Computed values

Task: estimate the HSE result for Ag2ZnSnTe2S2 (Fmm2).
Answer: theoretical band gap Eg 0.19 eV

Q: What does r²SCAN give for Sr₂Si₅N₈ (Pmn2₁)?
A: The theoretical band gap Eg is 3.73 eV.
Experiment gives it an optical gap of 4.4 eV (approximate, reflection spectrum).

Q: What does HSE give for ordered La₂FeGa₀.₅Al₀.₅O₆ (R32)?
A: The theoretical band gap Eg is 3.89 eV.

Task: estimate the r²SCAN+rVV10 result for ordered AgIn₀.₅Ga₀.₅Se₂ (I4̄).
Answer: theoretical band gap Eg 0.58 eV
In experiments on AgIn0.5Ga0.5Se2 (alloy, I-42d), the band gap is 1.4 eV (optical transmission edge).